DFT results

Crystal; Space group; Case; measured; Functional; Remark; Result
Ta2NbV3N6; P-6; -; -; r2SCAN; -; average volume per atom 10 Å3/atom
InGa3As2Sb2; Cmm2; -; -; PBE+D3; -; average volume per atom 28 Å3/atom
TiTaGe2; Cmmm; at p = 5 GPa; -; PBEsol; doubtful; ⟨vF⟩ 4.391 10⁵ m/s
SnSi3C2Ge2; Pm; at 5 GPa; -; r2SCAN; -; "longest center-to-vertex distance in the C coordination polyhedron 1.945 Å; change in cell volume -4.178 %"
ZnHfO3; Cm; -; -; SevenNet-l3i5 (machine-learned potential); without LO-TO splitting; highest optical phonon frequency at Γ 739 1/cm
Na2AuInP2; P-4m2; with the lattice vectors of Na2AgInP2; -; HSE03; -; theoretical energy band gap 0.0 eV
WNbMo2; Fm-3m; -; -; MACE-MPA-0 (machine-learned potential); -; average volume per atom 16 Å3/atom
Co4SiGe3; R3; ε_biax = +2% in the (0001) plane; -; MACE-MPA-0 (machine-learned potential); -; "energy relative to the unstrained structure 10.04 meV atom⁻¹; half-trace of the in-plane stress tensor (compression negative) 6.460 GPa"
SiMoTa2O8; P-4m2; -; -; PBEsol; doubtful: it includes the strain energy of another functional's geometry; enthalpy of formation -2.2 eV/atom
Y2InGaO6; P-6m2; -; -; PBE; -; electron effective mass m* 0.37 m0
Hf4AuAgAl6; C2/m; -; -; PBE; -; average volume per atom 18 Å3/atom
ZnTe; P6422; -; -; r2SCAN; -; lowest zone-center optical phonon frequency (negative if imaginary) 52.83 1/cm
SrPbZr2O6; I-42m; -; -; AM05; -; electron effective mass m* 0.50 m0
Sr2SnZrO6; Fm-3m; -; -; r2SCAN; -; electron effective mass m* 0.38 m0
Li4Cl3Br; C2/m; ε_biax = +1.5% in the (001) plane; -; HSE06@PBE; -; theoretical smallest direct gap 6.763 eV
ZrSnGe3SiN8; Pm; -; -; PET-OMat-S (machine-learned potential); -; lowest zone-center optical phonon frequency (negative if imaginary) -41.80 1/cm
rocksalt RbCl; Fm-3m; -; RbCl (Fm-3m): highest zone-centre phonon = 118 cm⁻¹ (film, far-infrared transmission); MACE-MPA-0 (machine-learned potential); without LO-TO splitting; highest optical phonon frequency at Γ 98 1/cm
SnSe2; P-3m1; with the lattice vectors of SnS2; unstrained SnSe2 (CdI2 type, P-3m1): smallest direct gap = 1.97 eV (single crystal, 77 K, allowed direct transitions, optical absorption edge); HSE06; -; theoretical smallest direct gap 1.845 eV
B2AlP3; P3m1; -; -; LDA; -; enthalpy of formation -0.2 eV/atom
FeB2; Pnma; -; -; GW (G0W0@PBE); -; theoretical smallest direct gap 0.758 eV
MnCl2; C2/m; -3% biaxial strain in the (001) plane; -; LDA; -; average volume per atom 20 Å3/atom
NiAl2; P-3m1; -; -; r2SCAN; -; density of states N(E) averaged over approximately EF ± 0.2 eV 0.376 states/eV per atom
Ba2ZrSnO6; Fm-3m; +2.4% shear deformation between [001] and [110]; -; rev-vdW-DF2; doubtful; electron effective mass m* 0.46 m0
cubic K2SnBr6; Fm-3m; -; K2SnBr6 (P21/c): formation enthalpy = -1214 kJ/mol (at 298 K, by solution calorimetry); PET-MAD-S 1.6 (machine-learned potential); -; enthalpy of formation -1.5 eV/atom
Co6HfZr2Si6; C2/m; ε_biax = +1.6% in the (001) plane; -; PBEsol; -; "density of states N(E) averaged over approximately EF ± 0.4 eV 0.607 states/eV per atom; energy relative to the unstrained structure 8.014 meV atom⁻¹; half-trace of the in-plane stress tensor (compression negative) 5.880 GPa"
orthorhombic NiGe; Pnma; -; melting point = 860 °C; PBEsol; -; "density of states N(E) averaged over approximately EF ± 0.2 eV 0.304 states/eV per atom; temperature of fusion (T_fus) 1113 K"
ZnSiN2; P21/c; -; -; LDA; doubtful; hole effective mass (harmonic mean over directions) 2.128 m0
Mn2FePtPd4; Pmm2; -; -; PBEsol; not the ground state; average volume per atom 14 Å3/atom
WMoIrPt; Pmm2; +2% [001] uniaxial strain; -; revPBE; -; "density of states N(E) averaged over approximately EF ± 0.2 eV 0.515 states/eV per atom; ⟨vF⟩ 5.278 10⁵ m/s"
TaGaSi; P3212; -; -; PET-OMat-S (machine-learned potential); -; lowest zone-center optical phonon frequency (negative if imaginary) 85.93 1/cm
MgZn3O4; P3m1; ε_biax = +1.2% in the (11-20) plane; -; rigid-ion Morse (force field); -; lowest zone-center optical phonon frequency (negative if imaginary) 74.67 1/cm
BaSrZr2O6; Amm2; -; -; HSEsol; -; theoretical smallest direct gap 5.097 eV